Computed values

We ran HSE06 hybrid DFT on Ag2As2AuK3 [C2/m] (+2.4% (001) biaxial strain) and found that its calculated min. direct gap is 1.705 eV. When C14H4S12 [P21] is calculated with r²SCAN+D3(BJ), the V/N is 16 Å³ per atom. As measured, C14H4S12 (P21) has a volume of 16.21 Å³/atom (210 K, diffraction).